crystal; space group; case; theory; remark; result; observed
ScGeBiTe4; R3m; sheet, 1 layer; HSEsol; doubtful; ionization potential 6.12 eV; -
(100) FeCo surface; Cmmm; 4.2 Å film; DFT (r2SCAN); -; "density of states N(E) averaged over approximately EF ± 0.2 eV 0.594 states/eV per atom; spin polarisation of the electronic states near the Fermi level -62.23 %; largest atomic spin magnetic moment 3.152 μB"; -
PdNiGeSi; Pmm2; (110) surface, 4.6 Å film; DFT (PBEsol); -; WF 4.82 eV; -
CdHgSSe; Pmm2; neutral S-on-Hg antisite, 32-atom cell; HSEsol; -; calculated HOMO-LUMO gap 0.920 eV; -
InAl3O6; R3; -; HSEsol; -; "calculated largest gap near EF 5.158 eV; calculated HOMO-LUMO gap 5.158 eV"; -
PtPdGe; Pm; -; revTPSS; -; density of states N(E) averaged over approximately EF ± 0.4 eV 0.225 states/eV per atom; -
Hf2VC3; C2/m; (100) surface, 20.3 Å film; DFT (PBE); -; calculated band gap Eg 0.00 eV; -
CdTe (cadmium telluride); -; -; MACE-MPA-0+D3(BJ) (machine-learned potential); -; average volume per atom 35.1 Å3/atom; volume 34.01 Å³/atom (diffraction)
bcc indium; -; -; DFT (PBEsol); -; density of states N(E) averaged over approximately EF ± 0.4 eV 0.459 states/eV per atom; -
3C-SiC; F-43m; (110) surface, 7.7 Å film, hydrogen-capped; PBE+D3(BJ); -; E_vac − E_CBM 3.04 eV; -
PtAl; P4/mmm; (101) surface, 12.8 Å film; DFT (LDA); doubtful: it includes the strain energy of another functional's geometry; surface formation energy 1.49 J/m^2; -
(110) alpha-LiFeO2-type lithium indium oxide surface; -; 7.7 Å film; rVV10; doubtful: it includes the strain energy of another functional's geometry; surface formation energy 1.65 J/m^2; -